Simulation summary

* ordered AlP₀.₅As₀.₅ (#156), -3% equibiaxial strain in (112̄0): DFT-PBEsol lowest zone-centre optic mode frequency (negative when imaginary) 42.98 1/cm, ε∞ (isotropic average) 8.977, long-wavelength refractive index n∞ averaged over polarisation directions 2.996
* InBAs2 (P-4m2), +4.5% biaxial strain in the (001) plane, other dimensions held: DFT-PBE (remark: without LO-TO splitting) maximum zone-center phonon frequency (no LO-TO splitting) 517 1/cm
* delta-GaSe (P63mc), +1% uniaxial strain along [11-20]: rev-vdW-DF2 average volume per atom 25.1 Å³/atom [expt.: unstrained GaSe (P63mc): volume = 24.41 Å³/atom (diffraction)]
* pyrite-type platinum diantimonide (#205): DFT-PBE average volume per atom 23.4 Å³/atom [expt.: volume = 22.28 Å³/atom (diffraction)]
* Sn3GeSe8 (P2/m): rev-vdW-DF2 average volume per atom 25.4 Å³/atom
* ScAlGa2O6 (Cm): DFT (r2SCAN) (remark: doubtful) hole effective mass (harmonic mean over directions) 2.876 m₀
* Au2 Ni3 Sn2 (#8), uniaxially strained by -0.8% along [010]: DFT-PBE d_max from Ni to its first coordination shell 2.805 Å, mean ε_trans 0.347 %
* ordered Sn₀.₂₅Ge₀.₇₅ (#160): GFN1-xTB (tight binding) average volume per atom 26.2 Å³/atom
* cubic Laves phase HfZn₂: PET-OMat-S (machine-learned potential) lowest zone-centre optic mode frequency (negative when imaginary) 99.83 1/cm
* Al1 Co1 Cu1 Ti1 (#99), +1.6% equibiaxial strain in (001): PET-OMat-S (machine-learned potential) average volume per atom 13.3 Å³/atom
* ordered W₀.₅Mo₀.₅S₀.₂₅Se₁.₇₅ (#6), +3% equibiaxial strain in (001): r2SCAN+D3(BJ) electron band mass 0.67 m₀
* Ta3Zr2NbN3 (Cm): DFT (LDA) calculated band gap 0.00 eV
* Ba2 O6 Sn1 Ti1 (#25), +1.5% biaxial strain parallel to (001), zero out-of-plane strain: r2SCANh calculated band gap 2.85 eV
* Pb1 Se1 Te1 Zn1 (#160): DFT (r2SCAN) calculated band gap 1.05 eV
* BaSb2 (P21/m): DFT (LDA) average volume per atom 33.2 Å³/atom
* Al1 As1 Au1 Br1 (#160): SevenNet-0 (machine-learned potential) (remark: without LO-TO splitting) maximum zone-center phonon frequency (no LO-TO splitting) 303 1/cm
* Li3Sb (Fm-3m): DFT (LDA) average volume per atom 16.4 Å³/atom [expt.: volume = 17.64 Å³/atom (diffraction)]
* ordered Sn₀.₅Ge₀.₅ (#216): DFT (LDA) average volume per atom 27.2 Å³/atom
* ordered NaTa₀.₅Nb₀.₅O₃ (#146), uniaxially strained by +0.75% along [0001]: DFT-PBE lattice constant a 5.539 Å, unit-cell parameter c 13.92 Å, crystallographic density Dx 5.600 g/cm^3, mean NN distance 2.023 Å, d_max from Na to its first coordination shell 2.594 Å, mean ε_trans -0.169 %
* ordered Ga₀.₇₅Al₀.₂₅N (#8), +3% equibiaxial strain in (100): AM05 calculated band gap 1.84 eV [expt.: Ga0.75Al0.25N (alloy, P63mc): band gap = 3.95 eV (film, 106 nm, 300 K, spectroscopic ellipsometry)]
* Sb2Se3 (Pnma), +1% uniaxial strain along [010]: HSE06@PBE calculated smallest valence-to-conduction band gap at the same k-point 1.240 eV [expt.: unstrained Sb2Se3 (orthorhombic, Pnma): smallest direct gap = 1.17 eV (298 K)]
* Mo1 N2 Ru1 (#123): MACE-MPA-0 (machine-learned potential) elastic modulus C11 167.4 GPa, elastic modulus C12 306.2 GPa, elastic modulus C13 201.8 GPa, elastic modulus C33 507.7 GPa, elastic modulus C44 -23.63 GPa
* B2 N5 Sc3 (#12): PET-OMAD-S (machine-learned potential) average volume per atom 9.9 Å³/atom
* Mg2SO (P4/mmm), +1% biaxial strain in the (001) plane: DFT-PBEsol lowest zone-centre optic mode frequency (negative when imaginary) -197.3 1/cm, ε∞ (isotropic average) 4.581